- iron(II) oxide (C2/c), double counting: following, bands: pbesol, kelvin: 600: PBEsol+DMFT at 600 K, paramagnetic theoretical energy gap of the paramagnetic state from dynamical mean-field theory 2.2 eV, largest dynamically screened local magnetic moment along a single axis in the paramagnetic phase (DMFT) 3.85 μ_B, largest equal-time local moment along one axis in DMFT 3.87 μ_B
- MnHf(BO3)2 (R-3), double counting: following, bands: pbesol, kelvin: 600: PBEsol+DMFT at 600 K, paramagnetic theoretical energy gap of the paramagnetic state from dynamical mean-field theory 4.8 eV, largest dynamically screened local magnetic moment along a single axis in the paramagnetic phase (DMFT) 4.88 μ_B, largest equal-time local moment along one axis in DMFT 4.89 μ_B
- CaTi2O4 (Pnma), double counting: following, bands: r2scan, kelvin: 600: r2SCAN+DMFT at 600 K, paramagnetic theoretical energy gap of the paramagnetic state from dynamical mean-field theory 0.0 eV, largest dynamically screened local magnetic moment along a single axis in the paramagnetic phase (DMFT) 0.92 μ_B, largest equal-time local moment along one axis in DMFT 1.31 μ_B
- vanadium monoselenide (R-3m), double counting: following, bands: r2scan, kelvin: 600: r2SCAN+DMFT at 600 K, paramagnetic theoretical energy gap of the paramagnetic state from dynamical mean-field theory 1.3 eV, largest dynamically screened local magnetic moment along a single axis in the paramagnetic phase (DMFT) 2.93 μ_B, largest equal-time local moment along one axis in DMFT 3.04 μ_B
- NiMoCl6 (R-3), double counting: following, kelvin: 600: PBEsol+DMFT at 600 K, paramagnetic theoretical energy gap of the paramagnetic state from dynamical mean-field theory 0.0 eV, largest dynamically screened local magnetic moment along a single axis in the paramagnetic phase (DMFT) 1.90 μ_B, largest equal-time local moment along one axis in DMFT 2.34 μ_B
- iron dioxide (P4_2/mnm), double counting: following, bands: pbesol, kelvin: 600: PBEsol+DMFT at 600 K, paramagnetic theoretical energy gap of the paramagnetic state from dynamical mean-field theory 0.7 eV, largest dynamically screened local magnetic moment along a single axis in the paramagnetic phase (DMFT) 3.75 μ_B, largest equal-time local moment along one axis in DMFT 3.88 μ_B
- manganese tetraborate (Pmn2_1), double counting: following, bands: pbesol, kelvin: 600: PBEsol+DMFT at 600 K, paramagnetic theoretical energy gap of the paramagnetic state from dynamical mean-field theory 6.3 eV, largest dynamically screened local magnetic moment along a single axis in the paramagnetic phase (DMFT) 4.91 μ_B, largest equal-time local moment along one axis in DMFT 4.91 μ_B
- MnAlB3O7 (Cmme), double counting: following, bands: pbesol, kelvin: 600: PBEsol+DMFT at 600 K, paramagnetic theoretical energy gap of the paramagnetic state from dynamical mean-field theory 6.1 eV, largest dynamically screened local magnetic moment along a single axis in the paramagnetic phase (DMFT) 4.92 μ_B, largest equal-time local moment along one axis in DMFT 4.93 μ_B
- CaTiO2 (R-3m), double counting: following, bands: r2scan, kelvin: 600: r2SCAN+DMFT at 600 K, paramagnetic theoretical energy gap of the paramagnetic state from dynamical mean-field theory 0.0 eV, largest dynamically screened local magnetic moment along a single axis in the paramagnetic phase (DMFT) 1.25 μ_B, largest equal-time local moment along one axis in DMFT 1.79 μ_B
- ScMo2(BO3)3 (P-3c1), double counting: following, bands: r2scan, kelvin: 600: r2SCAN+DMFT at 600 K, paramagnetic theoretical energy gap of the paramagnetic state from dynamical mean-field theory 2.6 eV, largest dynamically screened local magnetic moment along a single axis in the paramagnetic phase (DMFT) 2.86 μ_B, largest equal-time local moment along one axis in DMFT 3.00 μ_B
- 2H-barium manganite (P6_3/mmc), double counting: following, bands: pbesol, kelvin: 600: PBEsol+DMFT at 600 K, paramagnetic theoretical energy gap of the paramagnetic state from dynamical mean-field theory 1.7 eV, largest dynamically screened local magnetic moment along a single axis in the paramagnetic phase (DMFT) 2.88 μ_B, largest equal-time local moment along one axis in DMFT 3.10 μ_B
- Ni3Mo7O20 (Cmmm), double counting: following, bands: r2scan, kelvin: 600: r2SCAN+DMFT at 600 K, paramagnetic theoretical energy gap of the paramagnetic state from dynamical mean-field theory 0.0 eV, largest dynamically screened local magnetic moment along a single axis in the paramagnetic phase (DMFT) 1.82 μ_B, largest equal-time local moment along one axis in DMFT 2.07 μ_B
- nickel oxide (Fm-3m), double counting: following, bands: pbesol, kelvin: 600: PBEsol+DMFT at 600 K, paramagnetic theoretical energy gap of the paramagnetic state from dynamical mean-field theory 4.4 eV, largest dynamically screened local magnetic moment along a single axis in the paramagnetic phase (DMFT) 1.88 μ_B, largest equal-time local moment along one axis in DMFT 1.91 μ_B; vs observed: NiO (NaCl type, Fm-3m): band gap = 4.0 eV (approximate experimental value)
- Fe9O14 (P2_1/c), double counting: following, bands: pbesol, kelvin: 600: PBEsol+DMFT at 600 K, paramagnetic theoretical energy gap of the paramagnetic state from dynamical mean-field theory 0.7 eV, largest dynamically screened local magnetic moment along a single axis in the paramagnetic phase (DMFT) 4.71 μ_B, largest equal-time local moment along one axis in DMFT 4.73 μ_B
- lanthanum cobaltite (Pnma), double counting: following, kelvin: 600: PBEsol+DMFT at 600 K, paramagnetic theoretical energy gap of the paramagnetic state from dynamical mean-field theory 2.0 eV, largest dynamically screened local magnetic moment along a single axis in the paramagnetic phase (DMFT) 3.60 μ_B, largest equal-time local moment along one axis in DMFT 3.67 μ_B; vs observed: LaCoO3 (rhombohedral distorted perovskite, R-3c): band gap = 0.6 eV
- trirutile Cr2TeO6, double counting: following, kelvin: 600: PBEsol+DMFT at 600 K, paramagnetic theoretical energy gap of the paramagnetic state from dynamical mean-field theory 2.0 eV, largest dynamically screened local magnetic moment along a single axis in the paramagnetic phase (DMFT) 2.90 μ_B, largest equal-time local moment along one axis in DMFT 3.07 μ_B